First-principles data

orthorhombic InAl3P2As2 in Pmm2 (biaxially strained by -1.5% in the (010) plane) was studied in PBE0@PBE, where its calculated smallest direct gap equals 2.460 eV.
rhombohedral PZT 50/50 in R3m was studied in DFT-HSE06, where its calculated smallest direct gap equals 4.243 eV.
Within PW91, rhombohedral Y2Sc2InN5 in R3m (biaxially strained by -4.5% in the (11-20) plane) is found to have a calculated smallest direct gap of 1.159 eV.
orthorhombic LiO4Cl in Cmcm was studied in PBE0@PBE, where its calculated smallest direct gap equals 9.053 eV.
Within PBE+D3(BJ), a 2D form of BiSbSeTe2 is found to have a calculated smallest direct gap of 1.154 eV.
wurtzite copper(I) chloride was studied in PW91, where its calculated smallest direct gap equals 0.587 eV. In experiments on CuCl (F-43m), the band gap is 3.3 eV (at the zone centre).
GeSi2 in P-3m1 (-3.6% biaxial strain in the (0001) plane, other dimensions held) was studied in DFT-HSE06, where its calculated smallest direct gap equals 1.985 eV.
Ba2ScTaO6 in P4/mmm was studied in DFT-HSE06, where its calculated smallest direct gap equals 2.568 eV. When Ba2ScTaO6 (Fm-3m) is measured, the band gap is 4.66 eV (powder, diffuse reflectance).